Calculated properties

Crystal	Space group	Case	Functional	Remark	Result	measured
PbGeSi14	P-42m	-0.8% uniaxial strain along [001]	optB86b-vdW	doubtful: the gap is so narrow that the bands may be crossed or inverted	theoretical VBM–CBM gap 0.09 eV	-
Gd1 O2 Y1	R3m, #160	biaxial ε_∥ = +2%, (0001) plane	revPBE	-	net spin moment 1.71 μ_B/atom	-
ordered Al₀.₅In₀.₅N	P4/mmm, #123	lattice parameters set to ScInN₂ values	PET-MAD-S 1.6 (machine-learned potential)	-	incompressibility 127 GPa	-
Ge2 Si1	C2/m, #12	+1% equibiaxial strain in (001), other strain components zero	GFN1-xTB (tight binding)	without LO-TO splitting	highest phonon wavenumber at q = 0 (without LO–TO splitting) 364 cm^-1	-
P2 Ta1 V1	C2, #5	+1% equibiaxial strain in (001), other strain components zero	DFT (r2SCAN)	-	⟨d_NN⟩ 2.436 Å; distance from tantalum to the closest atom in its first coordination shell 2.489 Å; longest Ta–X distance (X = first-shell neighbor) 2.551 Å	-
cubic perovskite barium titanate	-	initial space group: Pm-3m	DFT (PBEsol)	-	total energy with respect to the P4mm structure 3.56 meV per atom	-
B2 TiFe	-	biaxial ε_∥ = +2.4%, (001) plane	PET-OMat-S (machine-learned potential)	-	volume 13.3 Å^3/atom	unstrained TiFe (Pm-3m): volume = 13.18 Å³/atom (diffraction)
GeBi2Sb2Te7	P3m1	-	DFT (r2SCAN)	-	orientationally averaged effective hole mass (harmonic average) 0.056 m_0	-